Calculated properties

With DFT (LDA), we obtain for Al5 W1 in P6_322 (under uniaxial strain of +0.8% in the [0001] direction) an average DOS within approximately ±0.4 eV of the Fermi level of 0.181 states/eV per atom, a strain-induced change in total energy of 0.837 meV atom⁻¹ and a longitudinal stress in uniaxial tension (+) or compression (−) of 2.156 GPa. With rev-vdW-DF2, we obtain for rock salt TaC in Fm-3m a volume of 11.1 A^3/atom. Experiment gives it a volume of 11.04 Å³/atom (diffraction). With DFT-PBE, we obtain for Pb1 S1 Sn1 Te1 in Pmmn (under uniaxial strain of +2.4% in the [001] direction) (remark: without LO-TO splitting) a highest phonon wavenumber at q = 0 (without LO–TO splitting) of 162 1/cm. With DFT-PBEsol, we obtain for Ga2 Hg2 Mn1 in Fmmm (under biaxial strain of -3.6% in the (001) plane) (remark: not the ground state) an a-axis lattice constant of 5.689 Å, a lattice constant b of 7.280 Å, a unit-cell parameter c of 9.072 Å, a crystallographic density Dx of 10.53 g/cm^3, an avg. NN distance rNN of 2.457 Å and a d_min(Hg–first shell) of 2.677 Å. Calculations on ordered NiGe0.5Si0.5 in Pmc2_1 with DFT-r2SCAN yield a DOS(EF) of 0.266 states/eV per atom. With rev-vdW-DF2, we obtain for Mo2 N4 Nb1 Zr1 in P2/m (+1.5% (001) biaxial strain, out-of-plane dimension fixed) an average DOS within approximately ±0.2 eV of the Fermi level of 0.338 states/eV per atom. With DFT-PBEsol, we obtain for Re1 W1 in Cmmm (+2% (100) biaxial strain, out-of-plane dimension fixed) an avg. NN distance rNN of 2.730 Å, a d_min(W–first shell) of 2.730 Å and a largest W–ligand distance in the first coordination shell of 2.747 Å. Calculations on Ba1 Mn1 Sb2 in I4/mmm (pressurized to 8 GPa) with DFT-PBEsol yield a largest atomic spin magnetic moment of 3.351 Bohr magnetons. Experimentally, Ba1 Mn1 Sb2 (I4/mmm) has an ordered moment of 3.95 μB (for Mn, at 4 K, by neutron diffraction, on a single crystal). With PBE+U, we obtain for NaVF4 in P21/c a total magnetic moment per atom of 0.33 Bohr magnetons per atom. With rev-vdW-DF2, we obtain for Pd2Se3S in Pc a formation enthalpy of -0.28 eV/atom. With DFT-r2SCAN, we obtain for Si-XII (under biaxial strain of +1% in the (0001) plane) a calculated bandgap of 0.00 eV. When unstrained Si (phase not stated) is measured, the band gap is 1.12 eV (indirect, intrinsic). Calculations on Al1 Cu1 Ti2 in P4/mmm with EAM (force field) yield a volume of 16.0 A^3/atom. With PET-OMat-S (machine-learned potential), we obtain for Ta3Mo3Ga2C4 in P3m1 a formation enthalpy of -0.39 eV/atom. Calculations on ordered Sn0.5Ge0.5O2 in Cmmm (under uniaxial strain of -1.2% in the [010] direction) with GW (G₀W₀@PBE) yield a calculated direct band gap of 2.781 eV. Calculations on GaAl3As3Sb in R3m with GFN1-xTB (tight binding) yield a volume of 23.2 A^3/atom. With DFT-PBEsol, we obtain for ordered ZrSi0.25Ge0.75 in Pmm2 a formation enthalpy of -0.59 eV/atom. Calculations on ordered CuCl0.6Br0.4 in Immm with PBE+rVV10L+U (remark: doubtful) yield a hole effective mass (harmonic mean over directions) of 0.685 m_e. Calculations on 3C-SiC in F-43m (at 6 GPa) with DFT-PBE (remark: without LO-TO splitting) yield a highest phonon wavenumber at q = 0 (without LO–TO splitting) of 798 1/cm. As measured, SiC (3C (zinc blende), F-43m) at ambient pressure has a highest zone-centre phonon of 797.5 cm⁻¹ (292 K, FTIR reflectance). With DFT-PBE, we obtain for ordered GaP0.5Sb0.5 in P3m1 (under biaxial strain of +2% in the (0001) plane) a volume of 26.1 A^3/atom. Calculations on CdSnO3 in Pnma (+1.5% uniaxial strain along [010]) with DFT-PBE yield a calculated bandgap of 0.61 eV. Experiment gives unstrained CdSnO3 (Pnma) an optical gap of 3.0 eV (at an unstated temperature). Calculations on Al2 As1 Ga1 P2 in P3m1 (under uniaxial strain of +1% in the [11-20] direction) with DFT-PBE yield an a-axis lattice constant of 3.948 Å, a unit-cell parameter c of 9.651 Å, a crystallographic density Dx of 3.300 g/cm^3, an avg. NN distance rNN of 2.402 Å, a d_min(P–first shell) of 2.389 Å and a largest P–ligand distance in the first coordination shell of 2.412 Å. Calculations on Se1 Te1 W1 in P-6m2 with optB86b-vdW yield a calculated bandgap of 0.23 eV. With PBE+D3(BJ), we obtain for Ba3 Ge2 in P4_32_12 a lowest zone-centre optic mode frequency (negative when imaginary) of 30.06 1/cm. With DFT-PBEsol, we obtain for As1 B2 In1 Sb2 in P3m1 (pressurized to 6 GPa) a volume of 19.5 A^3/atom. With DFT-PBEsol, we obtain for ordered CoGe0.4Si0.6 in P4/mmm (pressurized to 4 GPa) an average DOS within approximately ±0.2 eV of the Fermi level of 0.628 states/eV per atom, a spin polarization near EF of -25.86 % and a largest atomic spin magnetic moment of 0.534 Bohr magnetons. With DFT-r2SCAN, we obtain for Ag1 Hf2 in I4/mmm a formation enthalpy of -0.11 eV/atom. Calculations on ZrO2 in P42/nmc (-2% uniaxial strain along [110]) with DFT-PBEsol (remark: without LO-TO splitting) yield a highest phonon wavenumber at q = 0 (without LO–TO splitting) of 655 1/cm. In experiments on unstrained ZrO2 (tetragonal, P42/nmc), the highest zone-centre phonon is 648 cm⁻¹ (powder, Raman spectroscopy). With DFT-r2SCAN, we obtain for C1 Cr2 Mo1 N3 Ta1 in P3m1 (remark: doubtful: it includes the strain energy of another functional's geometry) a formation enthalpy of -0.43 eV/atom. With PET-OMat-S+D3(BJ) (machine-learned potential), we obtain for ordered AlAs0.5Sb0.5 in R3m a bulk modulus B0 of 61 GPa. With DFT-r2SCAN, we obtain for YFeO3 in Pm-3m an average DOS within approximately ±0.2 eV of the Fermi level of 0.328 states/eV per atom, a spin polarization near EF of -43.91 % and a largest atomic spin magnetic moment of 3.136 Bohr magnetons. With DFT-PBEsol, we obtain for cubic GeTiO3 a G_VRH of 88.69 GPa, an aggregate Young's modulus Y (VRH) of 231.3 GPa, a c11 of 344.1 GPa, a c12 of 123.1 GPa and a c44 of 76.53 GPa. With HSE06+D3(BJ), we obtain for 2H-CuGaO2 in P63/mmc (-1.5% biaxial strain in the (0001) plane) a calculated bandgap of 2.30 eV. When unstrained CuGaO2 (phase not stated) is measured, the optical gap is 3.6 eV (direct absorption edge, at F and L points).